[HSE03] trigonal La3Bi2Se(10-10) surface (P-3m1), 3.9 Å film (remark: doubtful): work function = 2.90 eV
[r²SCAN] Ba3Zn2Sn2 (C2/m), Y substituting for Ba (8-fold site), 1 in 12: lattice constant a = 12.49 Å, lattice constant b = 5.008 Å, lattice constant c = 8.283 Å, mean distance from the doped site to its 8 nearest neighbours = 3.296 Å, change in volume per atom = -2.784 %
[PBEsol] rhombohedral Mg4PtSi2 (R-3m): bulk modulus = 66 GPa
[AM05] tetragonal MgAg2TiS4 (I-4): hole mass (harmonic mean over directions) = 1.039 m_e, elastic constant C11 = 72.66 GPa, elastic constant C12 = 56.77 GPa, elastic constant C13 = 56.69 GPa, elastic constant C33 = 69.57 GPa
[vdW-DF-C09] VRh3Ga2 (P4/mmm) (remark: doubtful: it includes the strain energy of another functional's geometry): energy of formation = -0.56 eV per atom
[HSE06] monoclinic BaSr3Zn2 (C2/m): density of states within about 0.4 eV of the Fermi level = 0.958 states/eV per atom
[r²SCAN] orthorhombic TaPd2 (Fmmm): lattice constant a = 4.743 Å, lattice constant b = 4.744 Å, lattice constant c = 8.420 Å, density = 13.81 g/cm³, mean distance to the nearest neighbour = 2.738 Å, mean distance from Ta to its 10 nearest neighbours = 2.759 Å
[HSE06] monoclinic WTaAs3(100) surface (C2/m), 5.5 Å film: calculated band gap = 0.00 eV
[vdW-DF2] L21 TiFe2Si: volume = 12.1 Å³ per atom
[r2SCAN+D3(BJ)] TeS (P212121), P substituting for Te (site 2 of 2), 1 in 16: calculated widest gap near the Fermi level = 0.776 eV, calculated gap between filled and empty levels = 0.000 eV
[r2SCAN+D3(BJ)-ATM] trigonal Rb3NaRu2O8 (P-3m1), neutral Ru monovacancy (VRu), 42-atom cell: net spin moment of the cell = 16 μB, largest spin moment on one atom = 1.558 μB
[r2SCAN+rVV10] monoclinic Ti2VO5 (C2/c), substitutional Sn on the Ti site (Sn_Ti), 1 in 8 (remark: doubtful: it includes the strain energy of another functional's geometry): substitution energy = 4.92 eV
[HSE03] orthorhombic Ti2RuNiGe2(100) surface (Pmn21), 7.6 Å film: calculated band gap = 0.00 eV
[r2SCAN+SOC] monoclinic TaNb2W8(001) surface (C2/m), 6.9 Å film: density of states within about 0.2 eV of the Fermi level = 0.831 states/eV per atom
[HISS] orthorhombic Pb2O3(001) surface (Pnma), 11.7 Å film (remark: doubtful: the cells may differ in a second way, such as a distortion that only some of them made, so their differences needn't come from the stated change): ionization potential = 6.01 eV
[PBEsol] rock-salt TiC, substitutional Cl on the C site (ClC), 1 in 27: density of states within about 0.4 eV of the Fermi level = 0.201 states/eV per atom
[LDA] Pb4SnS4Se (C2/m), neutral S vacancy (next to 6 Pb), 30-atom cell, from the pure elements (remark: doubtful: it includes the strain energy of another functional's geometry): defect formation energy = 2.94 eV
[r2SCAN+rVV10] tetragonal MnPd14Ag (P4/mmm), neutral Pd monovacancy (VPd) (site 1 of 5), 32-atom cell, from the pure elements (remark: doubtful: it includes the strain energy of another functional's geometry): defect formation energy = 1.58 eV
[HSE06] monoclinic BaSiP2O8 (C2/m), substitutional Mo on the Si site (MoSi), 1 in 4: substitution energy = 3.08 eV
[r²SCAN] tetragonal AgCuAl(100) surface (I4mm), 4.7 Å film: mean distance to the nearest neighbour = 2.562 Å, distance between the film's outermost nuclei = 3.255 Å, shortest distance between two atoms = 2.475 Å
[r²SCAN] rhombohedral Co3Zn(10-10) surface (R-3m), 6.5 Å film: calculated band gap = 0.00 eV
[r²SCAN] orthorhombic CaGe2O5 (Pbam), substitutional As on the O site (AsO) (site 1 of 4), 1 in 20: lattice constant a = 7.514 Å, lattice constant b = 8.421 Å, lattice constant c = 5.864 Å, mean distance from the doped site to its 2 nearest neighbours = 2.302 Å, change in volume per atom = 6.229 %
[PBEsol] tetragonal Sc4AsSe4(110) surface (I4/m), 18.0 Å film: surface energy = 0.99 J/m²
[HSE06] SrCu, thin (11-20)-oriented layer, about 8 Å thick, with Au for the outermost Cu: calculated band gap = 0.00 eV
[PBEsol] NiCo2O4 (I41/amd), Al substituting for Ni, 1 in 4: substitution energy = -4.54 eV
[SevenNet-0+D3(BJ) (machine-learned potential)] GaNbO4 (C2/m): volume = 12.8 Å³ per atom [observed: GaNbO4 (C2): volume 12.59 Å³/atom (diffraction)]
[r2SCAN+D3(BJ)] rhombohedral Sb3AsP12 (R3m): density of states within about 0.4 eV of the Fermi level = 0.189 states/eV per atom
[HSE12] rhombohedral HgZn4S3Te2(11-20) surface (R3m), 4.1 Å film: ionization potential = 6.47 eV
[PBEsol] Cs3CoH6 (Fm-3m), neutral H vacancy, 30-atom cell: calculated widest gap near the Fermi level = 0.592 eV, calculated gap between filled and empty levels = 0.592 eV
[PET-OMat-S (machine-learned potential)] rhombohedral Mn3N2 (R-3c): elastic constant C44 = 110.0 GPa, Poisson's ratio (Hill average) = 0.248, longitudinal speed of sound in a polycrystal = 6.351 km/s, transverse speed of sound in a polycrystal = 3.677 km/s, elastic Debye temperature = 579.6 K
[PBEsol] triclinic BaIrO5 (P-1), substitutional Ru on the Ir site (RuIr), 1 in 4: density of states within about 0.4 eV of the Fermi level = 0.491 states/eV per atom
[r²SCAN] orthorhombic HfZr5GaSb2 (Amm2): bulk modulus = 119 GPa